hexagonal Mg3N2 [P63/mmc, no. 194], +3% biaxial strain parallel to (0001), zero out-of-plane strain
functional: revPBE0
computed band gap: 2.94 eV
measured: unstrained Mg3N2 (Ia-3): band gap = 2.8 eV

wurtzite MgS [P63mc]
functional: DD-PBE0
computed band gap: 5.18 eV